DFT results

Rh<sub>3</sub>Pd<sub>3</sub>Zn<sub>3</sub>InGa<sub>2</sub> (space group No. 35) | LDA | electronic density of states near the Fermi level (within about 0.4 eV) 0.359 states/eV per atom
HfIrCo<sub>4</sub> (space group No. 216) | r²SCAN+rVV10 | maximum spin magnetic moment on a single atom 1.852 μB
Al<sub>5</sub>C<sub>3</sub>N (space group No. 186), -3% equibiaxial strain in (10-10) | PBEsol | lowest zone-centre optic mode frequency (negative when imaginary) 80.39 1/cm
Sr<sub>2</sub>ScBiO<sub>6</sub> (space group No. 148) | r²SCAN+D3(BJ)-ATM | formation enthalpy -2.72 eV atom⁻¹
Sc3Te2Se (space group P-3m1), -1.5% uniaxial strain along [0001] | MACE-MPA-0 (machine-learned potential) | cell volume per atom 23.8 Å3/atom
Ga<sub>2</sub>Sc<sub>3</sub>N<sub>5</sub> (space group No. 160) | r²SCAN+D3(BJ)-ATM | theoretical E<sub>gap</sub> 2.66 eV
magnesium boron nitride (space group No. 123) | LDA (remark: without LO-TO splitting) | top zone-centre optical mode 1770 1/cm
zinc(II) oxide (space group No. 216) | optB86b-vdW (remark: without LO-TO splitting) | top zone-centre optical mode 379 1/cm; vs experimental value: ZnO (P63mc): highest zone-centre phonon = 551.7 cm⁻¹ (single crystal, 10 K, inelastic neutron scattering)